Computed values

crystal, space group, case, functional, V/N [Å^3/atom], observed
ordered Sn0.25Ge0.75O2, "Cmmm, No. 65", -, PET-OMat-S (machine-learned potential), 10, -
V2WNb, Fm-3m, -, PET-OMat-S (machine-learned potential), 15, -
MnCoPt, I4mm, +1.5% biaxial strain in the (100) plane, SevenNet-0 (machine-learned potential), 13, -
Mo2Co, "Fm-3m, No. 225", at 1.5 GPa, PET-OMAD-S (machine-learned potential), 15, -
zinc-blende boron phosphide, "F-43m, No. 216", +1.6% biaxial strain parallel to (001), GFN1-xTB (tight binding), 12, unstrained BP (F-43m): volume = 11.68 Å³/atom (diffraction)
ordered Zr0.5Ti0.5Si, "Pmn21, No. 31", -0.5% biaxial strain parallel to (001), PBEsol, 16, -
BN, P-6m2, -, rev-vdW-DF2, 9, BN (F-43m): volume = 5.91 Å³/atom (diffraction)
ReMoO6, "P4/mmm, No. 123", -, r2SCAN, 13, -
ordered Ta0.2Nb0.8P, "P-6m2, No. 187", +2% biaxial strain parallel to (0001), PBE, 16, -
Ag2Cu3NiSn2, "Pm, No. 6", +3% biaxial strain parallel to (100), PBE, 16, -
PtRhCo2, "R-3m, No. 166", -, MACE-MPA-0 (machine-learned potential), 13, -
CoBiSb, "P21/c, No. 14", -, PBE, 22, -